F<sub>4</sub>MgSr in P2<sub>1</sub>, #4, based on the r2SCAN crystal structure; G0W0 and the Bethe-Salpeter equation, for the lowest exciton, which may be dark or indirect; calculated E<sub>g</sub> (optical) 10.32 eV
chalcopyrite CuFeS<sub>2</sub>; LAK (remark: without LO-TO splitting); maximum zone-center phonon frequency (no LO-TO splitting) 352 cm-1
Ga<sub>4</sub>Mn in Im-3m, #229; B3LYP; volume per atom 18.7 A^3/atom
monticellite (CaMgO<sub>4</sub>Si) in Pnma, #62; vdW-DF-cx; aggregate shear modulus 55.8 GPa; orientation-averaged Young's modulus 142 GPa; orientation-averaged Poisson's ratio 0.274; stiffness matrix element C11 147 GPa; stiffness matrix element C12 75.9 GPa; stiffness matrix element C13 58.9 GPa; vs lab value: shear modulus 55.2 GPa (monticellite (olivine), single crystal, 298 K, isotropic average)
Ba<sub>2</sub>BiInS<sub>5</sub> in Cmc2<sub>1</sub>, #36, cell and ions relaxed in r2SCAN+rVV10; G0W0 from r2SCAN, plus r2SCAN's shift by spin-orbit coupling; calculated min. direct gap 2.89 eV
matlockite-type ClFSr; vdW-DF3-opt2; volume per atom 19.4 A^3/atom; vs lab value: volume 19.74 Å³/atom (diffraction)
Ga4SnS7 in Pc; r2SCAN+rVV10, corrected for spin-orbit coupling; formation enthalpy -0.78 eV per atom
CdEuGeSe<sub>4</sub> in Ama2, #40; DFT-HSE06; formation enthalpy -1.02 eV per atom
delafossite CrCuO<sub>2</sub>; DFT-PBE (remark: the highest of several in any direction); LO phonon frequency at Γ 696 cm-1
spinel CdFe2O4 in Fd-3m; DFT-PBE; site-resolved spin magnetic moment of Fe 3.63 μ_B
CsCl-type AgSc; BLYP; lattice constant a 3.482 angstrom; vs lab value: a = 3.412 Å (diffraction)
CsLu7Se11 in Cmce; revPBE+D3; formation enthalpy -1.81 eV per atom
defect chalcopyrite Ga<sub>2</sub>S<sub>4</sub>Zn; optB88-vdW; lattice constant a 5.324 angstrom; lattice parameter c 10.457 angstrom; vs lab value: a = 5.274, c = 10.44 Å (thiogallate)
orthorhombic GeS in Pnma, #62; DFT-r2SCAN; volume per atom 22.1 A^3/atom; vs lab value: volume 20.48 Å³/atom (diffraction)
Tl6SeI4 in P4/mnc; AM05; formation enthalpy -0.53 eV per atom; vs lab value: formation enthalpy -609.7 kJ/mol (298 K, EMF)
C15 Al<sub>2</sub>Sc in Fd-3m, #227; PET-MAD (a learned potential that was trained on r2SCAN), at its own relaxed structure and not DFT's; formation enthalpy -0.54 eV per atom; vs lab value: formation enthalpy -141.6 kJ/mol, or -0.4892 eV/atom (reaction calorimetry)
antifluorite Li<sub>2</sub>Te in Fm-3m, #225; r2SCAN+D3; lattice constant a 6.441 angstrom; vs lab value: a = 6.5 Å (fluorite, X-ray diffraction)
BKO<sub>2</sub> in R-3c, #167; BLYP; formation enthalpy -2.43 eV per atom; vs lab value: formation enthalpy -994.96 kJ/mol, or -2.578 eV/atom (298 K)
Bi<sub>2</sub>O<sub>6</sub>Sr in P-31m, #162; r2SCAN, corrected for spin-orbit coupling; formation enthalpy -1.39 eV per atom
BaLa<sub>2</sub>O<sub>5</sub>Zn in I4/mcm, #140; DFT-PBE (remark: of the electrons alone, at long wavelengths); refractive index 2.19; birefringence Δn 0.0247
spinel Cr<sub>2</sub>MgO<sub>4</sub>; PET-OMATPES (a learned potential that was trained on r2SCAN), at its own relaxed structure and not DFT's; volume per atom 10.4 A^3/atom; vs lab value: volume 10.32 Å³/atom (293 K, diffraction)
Sc<sub>5</sub>Si<sub>3</sub> in P6<sub>3</sub>/mcm, #193; MS2; lattice constant a 7.875 angstrom; lattice parameter c 5.810 angstrom; vs lab value: a = 7.861, c = 5.812 Å (Mn5Si3 type)
CdI2-type GeI<sub>2</sub> in P-3m1, #164, cell and ions relaxed in r2SCAN+rVV10; G0W0 and the Wannier-Mott model, for the lowest exciton, which may be dark or indirect (remark: with the binding by the Wannier–Mott model); calculated E<sub>g</sub> (optical) 2.78 eV; vs lab value: band gap 2.59 eV (optical measurement)
orthorhombic YF3 in Pnma; rev-vdW-DF2; calculated energy gap 7.85 eV
NbSe<sub>3</sub> in P2<sub>1</sub>/m, #11; MS2, Reuss's bound, as under hydrostatic pressure; B<sub>0</sub> 18 GPa
Ni2NbAl in Fm-3m; AM05; net magnetic moment μ 0.00 μ_B/atom
Rh<sub>2</sub>SnV in I4/mmm, #139; RPBE; volume per atom 15.8 A^3/atom; vs lab value: volume 15.04 Å³/atom (diffraction)
InNbO4 in P2/c; PET-OMat, Reuss's bound at 300 K, on a structure that the potential relaxed and DFT didn't; B<sub>0</sub> 154 GPa; vs lab value: bulk modulus 179 GPa (wolframite)
Ti2AlC MAX phase in P63/mmc; SCAN; B<sub>0</sub> 147 GPa; vs lab value: bulk modulus 144 GPa (MAX phase)
CsDyCdSe3 in Cmcm, on the r2SCAN+rVV10 structure; B3LYP (remark: 4f levels left out); calculated energy gap 3.45 eV; vs lab value: band gap 2.57 eV (single crystal, (010) face)
BaZnOS in Cmcm; r2SCAN0; formation enthalpy -2.12 eV per atom
defect chalcopyrite Ga<sub>2</sub>Se<sub>4</sub>Zn; SCAN; calculated min. direct gap 1.92 eV; vs lab value: band gap 2.2 eV (defect chalcopyrite, 298 K, approximate)